When Sr substituting for Ba (next to 6 Ba, 3 Pt and 4 Si) in Ba2PtSi (Amm2) (1 in 16) is calculated with DFT (PBEsol), the N(E) within ~0.4 eV of E_F is 0.633 states/eV per atom.
When Rh substituting for Si in fluorite-type CoSi2 (Fm-3m) (1 in 16) is calculated with HSEsol, the N(E) within ~0.4 eV of E_F is 0.249 states/eV per atom.
We ran DFT (LDA) on a Mg2C3(001) slab (Pnnm, #58) (5.6 Å film) and found that its electron affinity is 2.98 eV.
We ran DFT (r2SCAN) on ordered In0.4Ga0.6Sb (I-4m2, #119) and found that its formation energy from the elements is -0.22 eV atom⁻¹.
When the Cd_Zn⁰ defect in ordered Cd0.25Hg0.5Zn0.25Te (P-4m2, #115) (32-atom cell, from the pure elements) is calculated with DFT (LDA), the E_f is 0.06 eV.
We ran DFT (r2SCAN) on ordered In0.25Ga0.625Al0.125P (P3m1, #156) and found that its length of lattice vector a is 3.922 Å and its lattice parameter c is 25.97 Å.
We ran DD-RSH-CAM on Mg2BaPNO8 (P3, #143) and found that its calculated energy gap is 9.19 eV.
We ran DFT (PBEsol) on the B_C defect (next to 3 Nb and 3 Zr) in Nb3ZrC4 (R-3m, #166) (1 in 16) and found that its substitution energy is 0.54 eV.
When Pb3S2Te (C2/c, #15) is calculated with r2SCAN-L (remark: doubtful), the hole eff. mass (directional harmonic avg.) is 0.172 m_0.
When the Te_In⁰ defect (site 4 of 4) in ordered In0.5Ga0.5Se0.875Te0.125 (P1, #1) (32-atom cell, from the pure elements) is calculated with DFT (LDA) (remark: doubtful: it includes the strain energy of another functional's geometry), the E_f is 2.21 eV.
When the Vac_As⁰ defect (site 3 of 4) in Al5InP2As4 (P1, #1) (24-atom cell) is calculated with DFT (PBEsol) (remark: doubtful: the moment doesn't fit the electron count, so bands are partly filled on this k-mesh), the total spin magnetic moment of the cell is 0.667 μB and the maximum site-projected spin moment is 0.071 μB.
When the Zn_Cu defect in CuY2Ca (P4/mmm, #123) (1 in 8) is calculated with r2SCAN+SOC (remark: doubtful: it includes the strain energy of another functional's geometry), the substitution energy is -0.28 eV.
We ran hybrid DFT (HSE06) on the Vac_Mg⁰ defect (site 4 of 5) in anti-B-sesquioxide-type Mg3N2 (45-atom cell, Mg-rich) (remark: doubtful: it includes the strain energy of another functional's geometry) and found that its E_f is 5.31 eV.
When the (111) surface of Mg6Ga2N (Fm-3m) (9.9 Å film) is calculated with hybrid DFT (HSE06), the N(E) within ~0.2 eV of E_F is 0.338 states/eV per atom.
We ran DFT (r2SCAN) on Mn substituting for Ta in Ta2AlC MAX phase (P63/mmc) (1 in 16) and found that its N(E) within ~0.4 eV of E_F is 0.303 states/eV per atom, its spin polarization ratio near the Fermi energy is 6.74 %, its total spin magnetic moment of the cell is 3.497 μB and its maximum site-projected spin moment is 3.305 μB.
When a neutral Cl vacancy (site 1 of 3) in Be2Cl3I (Cm) (36-atom cell) is calculated with HSE06+D3, the average nearest-neighbor outward relaxation at the defect site is 0.066 Å and the largest displacement of a host atom is 0.322 Å.
When the H_O defect (site 5 of 5) in TiBaO3 (C2221, #20) (1 in 18) is calculated with DFT (PBEsol), the substitution energy is 4.18 eV.
When the P_Bi defect in rhombohedral FeBiO3 (R3c, #161) (1 in 8) is calculated with PBEsol+DMFT, the maximum PM-phase persistent d-shell moment is 4.700 μB and the largest instantaneous d-shell magnetic moment is 4.727 μB.
When the (001) surface of Ti2Au (I4/mmm) (5.6 Å film) is calculated with PBEsol+DMFT, the maximum PM-phase persistent d-shell moment is 0.892 μB, the largest instantaneous d-shell magnetic moment is 1.871 μB and the QP mass enhancement is 1.751.
When V5Ru2Fe (I4/mmm) is calculated with DFT (PBEsol), the mean atomic volume is 12.5 Å3/atom.
When a NiLaSrO4(100) slab (I4mm, #107) (3.8 Å film) is calculated with hybrid DFT (HSE06) (remark: doubtful: it includes the strain energy of another functional's geometry), the surface formation energy is 0.86 J/m^2.
When a Rh5NbZr6(001) slab (Immm, #71) (6.9 Å film) is calculated with hybrid DFT (HSE06), the calculated energy gap is 0.00 eV.
When a Co3Ta(0001) slab (P63/mmc, #194) (4.1 Å film) is calculated with DFT (PBEsol), the mean distance to the closest neighbouring atom is 2.428 Å, the slab thickness d between the centres of the outermost atoms is 1.987 Å and the shortest nearest-neighbor distance is 2.428 Å.
When RuSrP (P4/nmm, #129) is calculated with DFT (r2SCAN), the length of lattice vector a is 4.020 Å and the lattice parameter c is 9.080 Å.
We ran PET-MAD-S 1.6 (machine-learned potential) on MoP (I41md, #109) and found that its mean atomic volume is 14.5 Å3/atom. As measured, MoP (P-6m2) has a volume of 14.35 Å³/atom (diffraction).
We ran DFT (PBEsol) on the In_Sn defect (5-fold site) in Sn2IrRhCa (P4/nmm, #129) (25% In) and found that its N(E) within ~0.4 eV of E_F is 0.479 states/eV per atom.
When a SnCaO3(10-11) slab (R-3, #148) (9.1 Å film) is calculated with DFT (r2SCAN), the valence band maximum below the vacuum level is 5.23 eV. Experiment gives SnCaO3 (Pnma) an ionisation energy of 8.305 eV (film, 12 nm, in situ UPS).
When TiSr4Ba2O8 (I4/mmm, #139) is calculated with DFT (PBEsol) (remark: doubtful), the hole eff. mass (directional harmonic avg.) is 0.891 m_0.
When a Sc3SeS2(001) slab (Immm, #71) (5.6 Å film) is calculated with MS-B86bl, the E_vac − E_F is 2.47 eV.
We ran DFT (PBEsol) on the Pd_i⁰ defect in kotulskite (PdTe) (32-atom cell) and found that its N(E) within ~0.4 eV of E_F is 0.515 states/eV per atom.
When RhSn2 (I4/mcm) is calculated with hybrid DFT (HSE06), the mean atomic volume is 19.4 Å3/atom. When RhSn2 (I4/mcm) is measured, the volume is 19.25 Å³/atom (diffraction).
We ran DFT (r2SCAN) on a neutral Se vacancy (site 3 of 4) in Cd3SSe2 (P3m1) (36-atom cell, from the pure elements) and found that its E_f is 3.06 eV.